DFT results

A P-on-Se substitution (P_Se) in monoclinic ZrSnS2Se2 (P2/m, no. 10) (substituted fraction x = 1/8) was studied in DFT-LDA (remark: doubtful), where its D(E) averaged from about 0.4 eV below to about 0.4 eV above E_F equals 0.249 states/eV per atom.

HfZrS4 (C2/m) was studied in PBE0@PBE, where its calculated E_g^dir equals 2.328 eV.

Tl4SeS3 (Fmm2) was studied in GGA-PBEsol, where its highest Γ-point phonon frequency of the simulation cell equals 282.8 cm^-1 and its formation energy referenced to the I4/mcm phases of TlSe and TlS equals 3.205 meV/atom.

The (10-10) surface of wurtzite AlAs (P63mc) (10.5 Å film) was studied in HSE06@PBE, where its electron affinity equals 3.49 eV. Experimentally, AlAs (zincblende, F-43m) has an electron affinity of 3.5 eV (298 K).

A (10-10) slab of trigonal Zr3CN2 (P-3m1, no. 164) (d_slab = 11.3 Å) was studied in GGA-PBEsol, where its D(E) averaged from about 0.2 eV below to about 0.2 eV above E_F equals 0.328 states/eV per atom.

Ga3PAsSb (Imm2) was studied in PET-OMAD-S (machine-learned potential), where its minimum optical phonon frequency ω_min at the Γ point (imaginary modes negative) equals 62.19 cm^-1.

A neutral Ge-on-Zr antisite (Ge_Zr) (site 2 of 2) in monoclinic Zr2SiGeO8 (C2, no. 5) (24-site supercell, all Δμ = 0 relative to the elemental phases) was studied in r2SCAN meta-GGA, where its E_f equals 8.21 eV.

TiCrSe2 (P-3m1) was studied in GGA-PBEsol, where its net spin moment equals 0.86 μB/atom.

Within GGA-PBEsol, rhombohedral Sc3GaO6 (R3, no. 146) is found to have a lattice constant a of 5.245 Å, a cell length c of 13.99 Å, a theoretical density of 4.495 g/cm³, an average distance from each atom to its closest neighbor of 2.009 Å and an average bond length from Sc to its 6 closest atoms of 2.119 Å.

Within TPSS, Cs2PbCdCl6 (P4/mmm) (remark: doubtful: it includes the strain energy of another functional's geometry) is found to have a formation energy of -1.53 eV/atom.

A (110) slab of orthorhombic KHg2 (Imma, no. 74) (d_slab = 10.8 Å) was studied in DFT-LDA, where its work function Φ equals 3.07 eV.

triclinic AlIn7O12 (P1, no. 1) was studied in GGA-PBEsol, where its electron band mass equals 0.16 m0.

Within GGA-PBE, a neutral Ta-on-Si antisite (Ta_Si) in tetragonal Ta2Si (I4/mcm, no. 140) (in the tantalum-rich limit, using a cell of 24 atoms) is found to have an E_f of 2.23 eV.

Within GGA-PBEsol, NiH (Fm-3m) is found to have a lattice constant a of 3.671 Å. Experiment gives it a = 3.732 Å (powder, 100 K, X-ray diffraction).

Within GGA-PBE, Li2TaNbO6 (R-3) (remark: doubtful: it includes the strain energy of another functional's geometry) is found to have a formation energy of -2.65 eV/atom.

Within HSEsol, a freestanding sheet of 2H-SnS2 (P-3m1, no. 164) (1L) is found to have a calculated E_g^dir of 2.648 eV. In the lab, bulk SnS2 (CdI2 type, P-3m1) shows a smallest direct gap of 2.88 eV (single crystal, forbidden direct transitions, optical absorption).